DFT results

We ran r²SCAN+rVV10 on Ge2Sc2Te5 in No. 164 and found that its volume per atom is 28.5 A^3/atom. When ordered TiSi0.5Ge0.5 in No. 47 is calculated with DFT-PBE, the volume per atom is 15.4 A^3/atom. We ran DFT-PBEsol on FeS in P63/mmc (at 2 GPa) (remark: doubtful) and found that its volume per atom is 11.6 A^3/atom. When FeS (P-62c) at ambient pressure is measured, the volume is 15.10 Å³/atom (diffraction). We ran GFN1-xTB (tight binding) on AlB3N4 in No. 44 (P = 6 GPa) and found that its volume per atom is 9.2 A^3/atom. When Ge4STeSe2 in No. 6 (-1.5% isotropic strain within the (001) plane) is calculated with rVV10, the volume per atom is 25.1 A^3/atom. When WZrCuO6 in No. 102 (+1% isotropic strain within the (110) plane) is calculated with PET-OMat-S (machine-learned potential), the volume per atom is 12.2 A^3/atom. When Si3Ge2Sn in No. 156 (+0.75% axial strain in the [1-100] direction) is calculated with DFT (LDA), the volume per atom is 22.4 A^3/atom. We ran PET-OMat-S (machine-learned potential) on V3Zr3C4 in No. 156 and found that its volume per atom is 13.3 A^3/atom. We ran DFT-PBE on Bi3SbO7 in No. 2 and found that its volume per atom is 15.5 A^3/atom. When it is measured, the volume is 14.88 Å³/atom (diffraction). When ordered Mg0.75Zn0.25Se in No. 65 is calculated with DFT-PBE, the volume per atom is 21.0 A^3/atom. When Ni3Pd4Co3 in No. 8 (-1.6% axial strain in the [100] direction) is calculated with EAM (force field), the volume per atom is 12.7 A^3/atom. We ran DFT-r2SCAN on GeTiO4 in No. 65 and found that its volume per atom is 9.9 A^3/atom. We ran DFT-PBEsol on ordered Ge0.125Si0.875C in No. 160 and found that its volume per atom is 10.5 A^3/atom. When AuHf2 in No. 139 is calculated with r²SCAN+rVV10, the volume per atom is 20.0 A^3/atom. As measured, it has a volume of 20.19 Å³/atom (diffraction). We ran PET-OMat-S (machine-learned potential) on Bi3Sn3Th2 in No. 166 and found that its volume per atom is 29.1 A^3/atom. We ran PET-OMAD-S (machine-learned potential) on VTaSe5 in No. 107 and found that its volume per atom is 35.9 A^3/atom. We ran SevenNet-l3i5+D3(BJ) (machine-learned potential) on Ti3SrBa2O9 in No. 25 (-2.4% axial strain in the [001] direction) and found that its volume per atom is 12.6 A^3/atom. We ran rigid-ion Morse (force field) on Ti4CaSrBa2O12 in No. 139 (+1% isotropic strain within the (110) plane) and found that its volume per atom is 12.4 A^3/atom. When ordered InP0.125As0.875 in No. 121 (+1.5% isotropic strain within the (110) plane) is calculated with DFT-PBEsol, the volume per atom is 28.4 A^3/atom. When Ag2SeBr6 in No. 225 is calculated with DFT-PBE, the volume per atom is 30.0 A^3/atom. We ran DFT-PBE on rock-salt CdTe in Fm-3m and found that its volume per atom is 28.7 A^3/atom. As measured, CdTe (F-43m) has a volume of 34.01 Å³/atom (diffraction). We ran vdW-DF-cx on cesium sodium lanthanum chloride in No. 139 and found that its volume per atom is 33.0 A^3/atom. We ran DFT-r2SCAN on B2 cobalt aluminide in No. 221 and found that its volume per atom is 11.2 A^3/atom. When CSi3 in No. 160 is calculated with GFN1-xTB (tight binding), the volume per atom is 16.2 A^3/atom. We ran GFN1-xTB (tight binding) on AlB4N5 in No. 8 (P = 4 GPa) and found that its volume per atom is 9.2 A^3/atom. We ran DFT-PBE on tetragonal cesium superoxide in No. 139 and found that its volume per atom is 24.4 A^3/atom. Experimentally, it has a volume of 24.55 Å³/atom (diffraction). When selenium in No. 152 (+1% isotropic strain within the (0001) plane) is calculated with DFT (LDA), the volume per atom is 23.2 A^3/atom. Measurements on unstrained Se (P3121) find a volume of 26.10 Å³/atom (diffraction). When cubic perovskite MoBaO3 (P = 4 GPa) is calculated with DFT-r2SCAN, the volume per atom is 12.9 A^3/atom. When BiMg2SbN4 in No. 119 is calculated with DFT-PBEsol, the volume per atom is 12.4 A^3/atom. We ran DFT-PBEsol on Pd3Ru2PtSi3 in Amm2 and found that its volume per atom is 13.9 A^3/atom. When rocksalt magnesium selenide in No. 225 is calculated with DFT-PBEsol, the volume per atom is 20.2 A^3/atom. When AgK5Te3 in No. 189 is calculated with DFT-r2SCAN, the volume per atom is 43.9 A^3/atom.